Compound & Space group & Case & Theory & Remark & Result & experiment \\
\hline
InBN2 & C2/m & - & DFT-LDA & doubtful: it includes the strain energy of another functional's geometry & ΔEf -0.27 eV per atom & - \\
MoTaN2 & P4/mmm & - & GGA-PBE & doubtful & avg. Fermi velocity vF 5.798 10⁵ m/s & - \\
TiCa2GeAs4 & I-4 & - & GGA-PBEsol & - & ΔEf -0.56 eV per atom & - \\
MoW2Si6 & C222 & uniaxially strained by +4.5% along [100], zero transverse strain & HSE06 hybrid DFT & - & computed lowest direct bandgap 0.960 eV & - \\
AlGa3O6 & Cm & +2.4% axial strain in the [100] direction & HSE06@PBE & - & computed lowest direct bandgap 4.426 eV & Al0.5Ga1.5O3 (alloy, monoclinic beta, C2/m): band gap 5.15 eV (film, XPS energy loss onset) \\
CoAg4 & P-1 & - & GGA-PBEsol & - & volume 15.5 Å^3/atom & - \\
ZrSe2 & - & freestanding sheet & GGA-PBEsol & - & electron affinity 5.60 eV & - \\
ZrHfC2 & P4/mmm & - & GGA-PBE & - & volume 12.8 Å^3/atom & - \\
CdSeO3 & Pnma & +2.4% biaxial strain in the (010) plane & GGA-PBEsol & - & strain energy per atom 5.307 meV atom⁻¹; average in-plane stress (tensile positive) 2.737 GPa & - \\
TiZrO4 & P-4m2 & - & r2SCAN meta-GGA & doubtful: it includes the strain energy of another functional's geometry & ΔEf -3.44 eV per atom & TiZrO4 (Pbcn): formation enthalpy -2024.1 kJ/mol (298 K) \\
AlGaInAs3 & Cm & - & PET-OMat-S+D3(BJ) (machine-learned potential) & - & volume 24.6 Å^3/atom & - \\
In4CuAg & I422 & uniaxially strained by +3% along [001], zero transverse strain & GGA-PBEsol & - & wavenumber of the lowest-lying optical phonon at the Brillouin zone centre (negative if imaginary) 58.71 cm^-1 & - \\
GeBi2Te4 & - & freestanding sheet, biaxially strained in plane by +2% & GGA-PBEsol & - & nearest-neighbor distance averaged over all atoms 3.016 angstrom; thickness between the outermost atoms 10.90 angstrom; shortest center-to-vertex distance in the Ge coordination polyhedron 2.840 angstrom; d_max from Ge to its first coordination shell 2.840 angstrom & - \\
SnSiO4 & P-421m & - & rigid-ion Morse (force field) & - & bulk modulus B0 250 GPa & - \\
cubic ZnRbF3 & - & (111) in-plane biaxial strain of +1% & GGA-PBE & - & unit-cell parameter a 4.206 angstrom; density ρ 4.641 g/cm³; nearest-neighbor distance averaged over all atoms 2.274 angstrom; shortest center-to-vertex distance in the Rb coordination polyhedron 2.957 angstrom; d_max from Rb to its first coordination shell 2.991 angstrom; strain component in the direction normal to (111) -0.736 % & unstrained ZnRbF3 (Pm-3m): a = 4.122 Å \\
GdFeB4 & Pbam & - & PBE+U & - & unit-cell parameter a 5.929 angstrom; cell length b 11.47 angstrom; lattice parameter c 3.411 angstrom & - \\
Ga3InSe2S2 & P3m1 & +1% axial strain in the [11-20] direction & DFT-LDA & - & effective mass of electrons 0.11 m₀ & - \\
BaSi6N8 & Imm2 & - & HSE06@PBE & - & computed lowest direct bandgap 4.955 eV & - \\
Zr4AlGe & P-6m2 & - & rSCAN & doubtful: it includes the strain energy of another functional's geometry & ΔEf -0.53 eV per atom & - \\
WHfO5 & I4mm & - & PET-OMat-S (machine-learned potential) & - & volume 19.8 Å^3/atom & - \\
Nb2MoN3 & Immm & - & GGA-PBEsol & - & electronic density of states near the Fermi level (within about 0.2 eV) 0.571 states/eV per atom & - \\
CuCrTe2 & P-3m1 & - & PET-OMat-S (machine-learned potential) & without LO-TO splitting & ω_max(Γ) 184 cm^-1 & - \\
NiCoGeSi & P21 & - & DFT-LDA & - & volume 11.3 Å^3/atom & - \\
Bi2Sn2Ni3 & Cm & under 3 GPa & GGA-PBEsol & - & volume 18.4 Å^3/atom & - \\
Ni4GeSi3 & Pm & -1% axial strain in the [010] direction & SevenNet-0 (machine-learned potential) & - & volume 12.5 Å^3/atom & - \\
InBAl2As4 & Pm & uniaxially strained by -2.4% along [100], zero transverse strain & GGA-PBEsol & doubtful & effective mass of electrons 0.38 m₀ & - \\
TiCoNi2Al2 & Amm2 & - & r2SCAN meta-GGA & doubtful: it includes the strain energy of another functional's geometry & ΔEf -0.44 eV per atom & - \\
Cu2NiCo2 & R3m & - & MACE-MPA-0 (machine-learned potential) & - & ΔEf 0.02 eV per atom & - \\
VBiBa2O6 & Pm & - & GGA-PBEsol & - & ⟨dNN⟩ (Bi site, 4-fold coordination) 2.116 angstrom & - \\
RuBiO3 & R3c & under +4.5% shear between [0001] and [1-100] & SevenNet-l3i5 (machine-learned potential) & - & strain energy per atom 4.461 meV atom⁻¹; shearing stress 2.470 GPa & - \\
GaLiAsCl & I212121 & - & HSE06@PBE & doubtful: the step to a band edge, which was taken from another method's bands, may not hold here & computed band gap 1.88 eV & - \\
HfZrS4 & P-3m1 & -1.6% uniaxial strain along [1-100] & PBE+D3(BJ) & - & average strain perpendicular to the loading direction 0.281 % & - \\